compound	symmetry	case	method	remark	result	lab value
Ba2ZrPbO6	P4/mmm	-	PBEsol	-	density 7.359 g/cm³; mean distance to the nearest neighbour 2.271 Å; lattice constant a 4.233 Å; lattice constant c 8.424 Å; mean distance from the Pb site to its 6 nearest neighbours 2.129 Å	-
AgInSe₂	Pm	Pm configuration, 67% heteroatomic pairs	MACE-MPA-0 (machine-learned potential)	-	energy relative to the R3m order -59.67 meV/atom	-
C2H6Mg	P21/c	-	HSE06+D3(BJ)	doubtful: it includes the strain energy of another functional's geometry	formation energy -0.07 eV/atom	-
ScIn₃S₆	R-3	-	r²SCAN	-	lattice constant a 6.571 Å; lattice constant c 35.33 Å; density 4.388 g/cm³; mean distance to the nearest neighbour 2.564 Å; shortest distance from Sc to its first shell of neighbours 2.569 Å; longest distance from Sc to its first shell of neighbours 2.616 Å	-
C₂N₂Se₂	P2₁2₁2₁	-	optB88-vdW	-	calculated smallest direct gap 2.232 eV	-
NiAs-type BaO	P6₃/mmc	-	HSE06	-	volume 20.4 Å³/atom	-
NaCa₂AlSe₄	I-42m	-	HSE06	-	calculated band gap 3.45 eV	-
K₂AgAuSe₂	C2/m	in the K₂AgAuS₂ lattice	HSE06	-	electron effective mass 0.38 m_e	-
Zr₃Bi₂P	Cmcm	-	PBEsol	-	bulk modulus 110 GPa	-
Ba₂ScTaO₆	Pmm2	-	PBEsol	-	calculated smallest direct gap 1.260 eV	Ba2ScTaO6 (Fm-3m): band gap = 4.66 eV (powder, diffuse reflectance)
Mo₂Cu₃	P4/nmm	-	SCAN	-	refractive index at 193 nm 1.154	-
Sc₄BiSe₃	Pmmm	-	r²SCAN	-	formation energy -1.53 eV/atom	-